PET-OMAD-S+D3(BJ) (machine-learned potential) run on ZnBeTe2 (space group P-4m2, tetragonal) finished: average κ_L at 300 K = 23.44 W/m-K, κ_L (⊥ c, 300 K) = 25.02 W/m-K, c-axis lattice thermal conductivity at 300 K = 20.28 W/m-K, lattice thermal conductivity (κ_xx + κ_yy + κ_zz)/3 at 300 K with one isotope per element = 25.18 W/m-K
PET-OMat-S+D3(BJ) (machine-learned potential) run on AlScN2 (space group P-4m2, tetragonal) finished: average κ_L at 300 K = 96.60 W/m-K, κ_L (⊥ c, 300 K) = 111.7 W/m-K, c-axis lattice thermal conductivity at 300 K = 66.40 W/m-K, lattice thermal conductivity (κ_xx + κ_yy + κ_zz)/3 at 300 K with one isotope per element = 96.69 W/m-K
r2SCAN run on Ga3P2Sb (space group I-4m2, tetragonal) finished: average κ_L at 300 K = 28.36 W/m-K, κ_L (⊥ c, 300 K) = 32.15 W/m-K, lattice thermal conductivity (κ_xx + κ_yy + κ_zz)/3 at 300 K with one isotope per element = 29.51 W/m-K
PET-OMat-S (machine-learned potential) run on half-Heusler NiYSb finished: average κ_L at 300 K = 8.075 W/m-K, lattice thermal conductivity (κ_xx + κ_yy + κ_zz)/3 at 300 K with one isotope per element = 8.299 W/m-K [expt.: thermal conductivity = 2.3 W/(m K) (300 K, lattice part)]
PBEsol run on Al2YSc2N5 (space group R-3m, rhombohedral) (remark: doubtful: the k-mesh, or the interpolation on it, may be too coarse) finished: average κ_L at 300 K = 9.537 W/m-K, c-axis lattice thermal conductivity at 300 K = 7.237 W/m-K, lattice thermal conductivity (κ_xx + κ_yy + κ_zz)/3 at 300 K with one isotope per element = 9.539 W/m-K
PET-OMAD-S+D3(BJ) (machine-learned potential) run on berndtite (tin disulfide) (space group P-3m1, trigonal), -2% uniaxial strain along [1-100] finished: average κ_L at 300 K = 10.55 W/m-K, κ_L (⊥ c, 300 K) = 14.40 W/m-K, c-axis lattice thermal conductivity at 300 K = 2.860 W/m-K, lattice thermal conductivity (κ_xx + κ_yy + κ_zz)/3 at 300 K with one isotope per element = 10.85 W/m-K [expt.: SnS2 (P-3m1): thermal conductivity = 3.45 W/(m K) (nanostructure, 16 nm, in the basal plane, 295 K, microfabricated thermoelectric measurement platform)]
PET-OMat-S+D3(BJ) (machine-learned potential) run on LiZnP (space group F-43m) finished: average κ_L at 300 K = 12.46 W/m-K, lattice thermal conductivity (κ_xx + κ_yy + κ_zz)/3 at 300 K with one isotope per element = 12.87 W/m-K
PET-OMAD-S (machine-learned potential) run on GaAl3N4 (space group Amm2), -0.5% biaxial strain in the (001) plane finished: average κ_L at 300 K = 121.3 W/m-K, lattice thermal conductivity (κ_xx + κ_yy + κ_zz)/3 at 300 K with one isotope per element = 126.8 W/m-K